Calculated properties

[DFT (r2SCAN)] ordered W₀.₁Mo₀.₉ [P4/mmm, #123]: volume = 15.7 Å³ per atom
[DFT (PBEsol)] mercury selenide [Pmn2₁, #31]: volume = 26.7 Å³ per atom [observed: HgSe (F-43m): volume = 27.98 Å³/atom (diffraction)]
[r²SCAN+rVV10] Ni1 Pd1 Y4 [C2/c, #15]: volume = 25.2 Å³ per atom
[PET-OMat-S (machine-learned potential)] C1 Ge4 Si9 [Cm, #8]: volume = 19.4 Å³ per atom
[rVV10] Hf2 Se4 Te2 Ti1 [C2/m, #12]: volume = 26.8 Å³ per atom
[DFT (r2SCAN)] germanium ditelluride [P4₁2₁2, #92]: volume = 35.0 Å³ per atom
[MACE-MPA-0 (machine-learned potential)] Co1 Ni2 Pt1 [I4̄m2, #119]: volume = 12.3 Å³ per atom
[rev-vdW-DF2] ordered SnSe₀.₂₅S₀.₇₅ [Cm, #8]: volume = 25.0 Å³ per atom